First-principles data

## cubic silicon disulfide (#227)
r2SCAN results
a-axis lattice thermal conductivity at 300 K (r2SCAN, phonon BTE): 12.39 W/m-K
r2SCAN lattice thermal conductivity κL in the b direction at 300 K from the phonon Boltzmann equation: 12.39 W/m-K
κph ∥ c (300 K, BTE, r2SCAN): 12.39 W/m-K
phonon MFP at 50% of cumulative κL at 300 K from the Boltzmann transport equation with r2SCAN: 68.1 nm
mean κ_lat at 300 K with no phonon–isotope scattering (r2SCAN phonon BTE): 12.54 W/m-K
4ph scattering rate Γ_4ph normalised by the total rate for heat-carrying modes at 300 K (BTE with r2SCAN force constants): 2.7 %

## monoclinic AgZnInSe₃ (#8)
r2SCAN results
formation enthalpy: -0.6 eV atom⁻¹

## tetragonal Cu₂CdSiSe₄ (#121), bands: hse06, direction: fastest, kelvin: 300, field: 100, length: 50, deformation: 2
ensemble Monte Carlo (on r2SCAN's valleys corrected by HSE06, with an input set by hand) results
remark: with an input chosen by hand
peak electron drift velocity: 1.39 10⁷ cm/s
field E at which electron vd reaches 90% of v_max: 14 kV/cm
electric field at peak electron drift velocity: 20 kV/cm
electron velocity roll-off from the peak field Ep to 2E_p: 24 %
electron drift velocity at 100 kV/cm: 0.73 10⁷ cm/s
average electron energy at 100 kV/cm: 0.583 eV

## orthorhombic NaZnGe (#44)
r2SCAN results
r2SCAN resistivity of a square wire of width 8 nm at 300 K: 119.4 μΩ·cm

## hexagonal Hf₅ZnSb₃ (#193)
r2SCAN results
theoretical density: 12.05 g/cm^3
signed distance to the hull of all other phases (positive above): -25 meV atom⁻¹
atomization energy per atom: 5.11 eV atom⁻¹
electronic density of states at the Fermi level N(EF): 0.41 per eV per atom

## cubic NiRhBe₂ (#225)
r2SCAN results
theoretical density: 7.75 g/cm^3
signed distance to the hull of all other phases (positive above): -18 meV atom⁻¹
atomization energy per atom: 5.03 eV atom⁻¹
electronic density of states at the Fermi level N(EF): 0.27 per eV per atom

## ε-tetramanganese nitride
r2SCAN results
magnetisation with non-collinear order allowed: 0.00 T
EFM − E_min (minimum over collinear and non-collinear orders): 218 meV per magnetic atom

## wurtzite ZnS (P63mc)
HSEsol results
remark: without LO-TO splitting
highest phonon wavenumber at q = 0 (without LO–TO splitting): 345 cm-1
experiment: ZnS (F-43m): highest zone-centre phonon = 277 cm⁻¹ (Raman scattering at room temperature)

## beta-vanadium oxysulfate
r2SCAN+U results
theoretical density: 3.29 g/cm^3
signed distance to the hull of all other phases (positive above): -20 meV atom⁻¹
experiment: VO(SO4) (α, P4/n): density = 3.36 g/cm³ (powder, X-ray density)

## triclinic SrNb₄O₁₀ (#1)
r2SCAN results
atomic volume: 13 A^3/atom

## monoclinic aluminium selenide (#9)
r2SCAN results
a-axis lattice thermal conductivity at 300 K (r2SCAN, phonon BTE): 4.97 W/m-K
r2SCAN lattice thermal conductivity κL in the b direction at 300 K from the phonon Boltzmann equation: 4.18 W/m-K
κph ∥ c (300 K, BTE, r2SCAN): 6.97 W/m-K
phonon MFP at 50% of cumulative κL at 300 K from the Boltzmann transport equation with r2SCAN: 84.8 nm
mean κ_lat at 300 K with no phonon–isotope scattering (r2SCAN phonon BTE): 5.33 W/m-K
4ph scattering rate Γ_4ph normalised by the total rate for heat-carrying modes at 300 K (BTE with r2SCAN force constants): 12.0 %

## orthorhombic AgAsSe (#62), (100) facet
r2SCAN results
vacuum work function: 4.7 eV

## orthorhombic CaMg₄Ir (#51), (100) facet
PBEsol results
vacuum work function: 3.2 eV

## FeAl2O4 (Fd-3m)
r2SCAN results
computed smallest direct gap: 0.78 eV

## PtAu7 (Fm-3m)
a learned potential, at 300 K with vibrations, on a structure that the potential relaxed and DFT didn't results
finite-temperature volume V at 300 K (MLIP, vibrations included): 16.68 A^3/atom

## orthorhombic Y₃ZnN (#62)
r2SCAN, harmonic results
r²SCAN maximum phonon frequency ω_max: 460 cm-1
lowest phonon frequency at cell-doubling wave vectors from r2SCAN (negative values denote imaginary modes): 22 cm-1
band-edge frequency ratio f_upper/f_lower of the first phononic bandgap calculated with r2SCAN (1 if no gap exists): 1.22
harmonic vibrational heat capacity per unit volume at 298 K calculated with r2SCAN: 1.785 MJ/(m³·K)